Simulation summary

Hg2ZnTeS2 (Imm2), (100) surface, 4.3 Å film; PBE; calculated Eg^dir 1.609 eV
monoclinic HfO2, V_O (q = 0) defect (4-fold site), O-rich limit, 24-atom supercell; SevenNet-0 (machine-learned potential); defect formation energy 7.25 eV
PtPdGe2 (No. 31), (010) surface plane, 5.8-Å-thick slab; PBEsol; vacuum work function 4.76 eV
Re3Se4Cl (No. 2), freestanding sheet, 1 layer thick; HSE06@PBE; ionization potential (IP) 6.71 eV
ordered Cd0.25Zn0.75Te (No. 6); rev-vdW-DF2 (remark: doubtful: it includes the strain energy of another functional's geometry); E_f -0.39 eV atom⁻¹
Ge3SSeTe (Cm); HSE06@PBE; calculated band-gap energy 0.59 eV
zinc blende GaN (No. 216), (110) surface plane, 9.5-Å-thick slab; PBEsol+D3(BJ); ionization potential (IP) 5.87 eV; vs measured: GaN (P63mc): ionisation energy = 7.5 eV (p-type; sum of electron affinity and band gap)
wurtzite CdS (No. 186), (11-20) surface plane, 10.5-Å-thick slab; LDA; ionization potential (IP) 6.27 eV; vs measured: CdS (P63mc): ionisation energy = 7.26 eV (photoemission)
ordered Sb2Se1.5Te1.5 (No. 6), Br_Te defect (site 1 of 3), 1 of 12 replaced; PBE+D3(BJ); unit-cell parameter a 7.163 angstrom; cell length b 4.181 angstrom; c 10.03 angstrom; average distance from the dopant site to its 6 nearest neighbors 3.219 angstrom; change in cell volume per atom 0.325 %
Hf2TiCN2 (No. 156), Hf_Ti (q = 0) defect (next to 6 N), supercell of 36 atoms; r2SCAN; D(E) averaged from about 0.4 eV below to about 0.4 eV above EF 0.264 states/eV per atom
Ti2GeO6 (No. 21); rSCAN (remark: doubtful); hole effective mass (harmonic mean over directions) 2.321 m₀
Ag3CuI4 (No. 215); B3LYP; calculated band-gap energy 2.73 eV
W2PtCuAl8 (No. 123); r2SCAN; unit-cell parameter a 6.184 angstrom; c 5.623 angstrom
NbSiC2 (P63mc); PBEsol; D(E) averaged from about 0.4 eV below to about 0.4 eV above EF 0.404 states/eV per atom
Al3In3SbAs4P (No. 8); PBEsol; calculated density 4.700 g cm⁻³; nearest-neighbor distance averaged over all atoms 2.480 angstrom; unit-cell parameter a 7.196 angstrom; cell length b 12.54 angstrom; c 6.876 angstrom; lattice angle β of the conventional cell 90.10 degrees
Mg3ZnO4 (C2/m), (010) surface, 7.5 Å film; PBEsol+D3(BJ); CBM depth below vacuum 2.91 eV